First-principles data

wurtzite boron nitride, +3% uniaxial strain along [0001] | PBEsol | effective mass of electrons: 0.41 m_0
BiO2 (space group P42/mnm), started as Imma | r2SCAN | cell volume per atom: 15 Å³/atom [expt.: BiO2 (P21/m): volume 23.80 Å³/atom (298 K, diffraction)]
ZrCl4 (zirconium(IV) chloride) (space group P2/c) | LDA | theoretical minimum vertical band gap: 3.471 eV
B2 Fe1 Ni1 (space group Pmc2_1), +0.8% uniaxial strain along [010] | PET-OMat-S (machine-learned potential) | elastic strain energy: 0.515 meV atom⁻¹ | uniaxial tensile stress (negative in compression): 2.620 GPa
La1 Y1 (space group P-6m2), +2.4% biaxial strain in the (0001) plane | LDA | cell volume per atom: 32 Å³/atom
Nb3 S8 Ta1 (space group P-6m2) | GFN1-xTB (tight binding) (remark: without LO-TO splitting) | maximum zone-center phonon frequency (no LO-TO splitting): 361 cm-1
Nb4Pd3P8 (space group P-4m2), at 6 GPa | PBE | cell volume per atom: 15 Å³/atom
Mn2 Ni1 O3 (space group P-3m1), -2.4% uniaxial strain along [0001], other dimensions held | CHGNet 0.3.0 (machine-learned potential) | elastic strain energy: 3.180 meV atom⁻¹ | uniaxial tensile stress (negative in compression): -3.826 GPa
InP (indium(III) phosphide) (space group P6_3mc), at 10 GPa | GW (G0W0 from PBEsol) | theoretical band gap: 2.1 eV [expt.: InP (P63mc): band gap 1.42 eV (nanostructure, 300 K, photoluminescence)]
Al3 Fe3 O4 Te4 (space group R3m) | PET-OMat-S (machine-learned potential) | cell volume per atom: 20 Å³/atom
rock-salt SnTe (space group Fm-3m) | optB88-vdW | cell volume per atom: 33 Å³/atom [expt.: volume 31.45 Å³/atom (diffraction)]
Hf1 N2 Ti1 (space group P4/mmm), at 4 GPa | PBEsol (remark: without LO-TO splitting) | maximum zone-center phonon frequency (no LO-TO splitting): 590 cm-1
Hf1 O9 Pb3 Ti2 (space group Pmm2) | PBEsol (remark: doubtful) | effective mass of electrons: 1.08 m_0
Ge1 Se2 Sn1 (space group Pmc2_1), -3% uniaxial strain along [100] | LDA | elastic strain energy: 4.412 meV atom⁻¹ | uniaxial tensile stress (negative in compression): -1.986 GPa
PdNiSi2 (space group P21/m), -0.75% biaxial strain in the (001) plane | PET-MAD-S 1.6 (machine-learned potential) | elastic strain energy: 1.146 meV atom⁻¹ | direction-averaged in-plane stress σ_ip (positive for tension): -1.842 GPa
RuCoNiSi6 (space group I4mm) | MACE-MPA-0 (machine-learned potential) (remark: without LO-TO splitting) | maximum zone-center phonon frequency (no LO-TO splitting): 360 cm-1
Y2CrB2 (space group P42/mnm) | PBE | E_f: 0.0 eV/atom
Mo1 O7 Sr3 Ti1 (space group I4mm), +3% biaxial strain in the (100) plane, other dimensions held | PBE | density of states within about 0.4 eV of the Fermi energy: 0.249 states/eV per atom | elastic strain energy: 23.27 meV atom⁻¹ | direction-averaged in-plane stress σ_ip (positive for tension): 8.706 GPa
TaMoN2 (space group P-3m1) | PBE | density of states within about 0.2 eV of the Fermi energy: 0.406 states/eV per atom
Cr2Tl (space group I4/mmm), -1.5% biaxial strain in the (001) plane | PBEsol | density of states within about 0.2 eV of the Fermi energy: 0.920 states/eV per atom | average electron speed at the Fermi level: 2.954 10⁵ m/s | elastic strain energy: 2.985 meV atom⁻¹ | direction-averaged in-plane stress σ_ip (positive for tension): -2.236 GPa
Cu2 Fe1 Si1 Te4 (space group Fmm2), -0.8% biaxial strain in the (001) plane | PBEsol | cell volume per atom: 25 Å³/atom
WHfSi2 (space group Pmc21) | MACE-MPA-0 (machine-learned potential) (remark: doubtful: it relaxed to a cell whose proportions differ from the given one's by over 8%) | cell volume per atom: 15 Å³/atom
Al3 Ni2 Rh1 (space group P4/mmm) | PBE | E_f: -0.8 eV/atom
RbFeF4 (rubidium tetrafluoroferrate(III)) (space group P4/mmm), +2% biaxial strain in the (001) plane | r2SCAN | (001) out-of-plane strain: -0.972 %
Al2 P1 Sb1 (space group P-4m2) | PBE | lattice parameter a: 4.138 angstrom | cell length c: 5.872 angstrom | mass density: 3.413 g/cm3 | average distance from each atom to its closest neighbor: 2.493 angstrom | distance from aluminum to the closest atom in its first coordination shell: 2.446 angstrom | largest Al–ligand distance in the first coordination shell: 2.635 angstrom
Cu1 O1 Te1 V1 (space group P4/nmm), +0.5% biaxial strain in the (001) plane | MACE-MPA-0 (machine-learned potential) | elastic strain energy: 0.301 meV atom⁻¹ | direction-averaged in-plane stress σ_ip (positive for tension): 0.569 GPa
C1 Ta1 Ti1 (space group R3m) | PBEsol | ab-plane ρ × λ: 11.72 10⁻¹⁶ Ω m² | ρ × λ parallel to the c axis: 7.910 10⁻¹⁶ Ω m²
Ir1 Mn6 N2 Ni1 (space group P4/mmm) | LDA | lattice parameter a: 3.657 angstrom | cell length c: 7.304 angstrom | mass density: 10.35 g/cm3 | average distance from each atom to its closest neighbor: 1.972 angstrom | distance from nickel to the closest atom in its first coordination shell: 2.586 angstrom | largest Ni–ligand distance in the first coordination shell: 2.590 angstrom
Cu1 H2 In1 O2 (space group C2), at 4 GPa | r2SCAN+D4 | density of states within about 0.2 eV of the Fermi energy: 0.045 states/eV per atom
NiAs-type cobalt monoantimonide | AM05 | E_f: -0.1 eV/atom [expt.: formation enthalpy -41.8 kJ/mol (γ)]
Cd1 Li6 Zn1 (space group R-3m), -1.2% biaxial strain in the (0001) plane | PBE | density of states within about 0.2 eV of the Fermi energy: 0.441 states/eV per atom
Cu1 O4 Sn3 (space group P4mm) | rVV10 | cell volume per atom: 17 Å³/atom